Computed values

[PBEsol] Sn4SO7 (space group #146): volume = 12 Å³/atom
[PBEsol] HgMg4S5 (space group #82), +1.5% uniaxial strain along [110]: volume = 23 Å³/atom
[PET-OMat-S (machine-learned potential)] Cr3Al4 (space group #139), -2.4% biaxial strain in the (001) plane: volume = 13 Å³/atom
[PBEsol] Ir4CoAl5 (space group #123): volume = 13 Å³/atom
[SG4] Hf3TiPt6 (space group #38): volume = 17 Å³/atom
[HSE06] PbHg3Te4 (space group P-43m): volume = 39 Å³/atom
[SOGGA] ZnIn2SnSb4 (space group #38): volume = 32 Å³/atom
[PBEsol] SrPtAg4 (space group P-6m2): volume = 20 Å³/atom
[rev-vdW-DF2] PdO2F5 (space group #1), at 1.5 GPa: volume = 12 Å³/atom
[SCAN+rVV10] antifluorite dimagnesium carbide, -1% uniaxial strain along [111]: volume = 13 Å³/atom
[MACE-MPA-0+D3(BJ) (machine-learned potential)] chalcopyrite AgAlS2 (space group I-42d), at 1 GPa: volume = 21 Å³/atom; vs observed: AgAlS2 (I-42d) at ambient pressure: volume = 20.80 Å³/atom (diffraction)
[SG4] Ba7Sb3N2 (space group #139), at 4.5 GPa: volume = 31 Å³/atom